DFT results

PBE+U gives LiCoPO4 [Pnma] a unit cell dimension a of 9.117 Å, a b lattice parameter of 6.361 Å and a c lattice constant of 4.905 Å. As measured, it has a = 10.193, b = 5.919, c = 4.696 Å (298 K, diffraction, on the paper's own axes). HSE predicts that the ruthenium silicide RuSi [P2$_{1}$3] (constrained to the FeSi lattice) (remark: doubtful: the step to a band edge, which was taken from another method's bands, may not hold here) has a theoretical E$_{gap}$ of 0.54 eV.